[PBEsol] Pt₇Rh₅ [C2/m, No. 12], Pd dopant on a Pt site (Pd_Pt) (next to 6 Pt and 6 Rh), on 1 of 21 sublattice sites: DOS near E_F (about ±0.4 eV) = 1.567 states/eV per atom
[r2SCAN+rVV10+SOC] BiGeY (001) [Cmcm, No. 63], film thickness 6.2 Å: workfunction = 4.06 eV
[r2SCAN] TlCr5S8 [C2/m] (remark: not the ground state): lattice parameter along the a axis = 18.00 Å, lattice parameter b = 3.485 Å, cell length c = 8.723 Å [experiment: a = 17.767, b = 3.431, c = 8.594 Å (on the paper's own axes)]
[SevenNet-l3i5 (machine-learned potential)] AlFe₆Ga₂ [C2/m, No. 12] (remark: without LO-TO splitting): highest-frequency Γ mode without LO–TO splitting = 303 1/cm
[SOGGA] Ru3Rh3Co [R3m], (11-20) surface, 4.0 Å film: total magnetic moment per atom = 0.32 μ_B/atom
[PBEsol] Au₃Hf₂, (110)-oriented film, ~7 Å thick, outermost Au replaced by Hg: workfunction = 4.26 eV
[sX-LDA] AlN₂Y (010) [Pna2₁, No. 33], film thickness 10.5 Å: theoretical lowest direct bandgap = 2.657 eV
[HSE06+D3] Re2SeTe3 [P-1], sheet, 2 layers: avg. NN distance r_NN = 2.555 Å, out-of-plane distance between the outermost atoms = 10.57 Å, average interlayer spacing = 6.866 Å
[PBEsol] scandium monotelluride (ScTe) [P6₃/mmc, No. 194], N dopant on a Te site (N_Te) (site 2 of 2), on 1 of 16 sublattice sites (remark: doubtful): energy of substitution = 0.89 eV
[HSE06] CsNiCl3-type rubidium cobalt trichloride (112̄0), film thickness 13.8 Å (remark: doubtful: the cell's symmetry or starting geometry may have kept it from a lower structure): theoretical E_gap = 3.91 eV
[HSE06] AgCoCu₂ (112̄0) [R3m, No. 160], film thickness 3.9 Å: DOS near E_F (about ±0.2 eV) = 0.248 states/eV per atom, spin polarization P close to the Fermi level = 4.05 %, largest atomic spin magnetic moment = 2.207 μ_B
[r2SCAN] AsNbOY [P4/nmm, No. 129]: DOS near E_F (about ±0.4 eV) = 0.417 states/eV per atom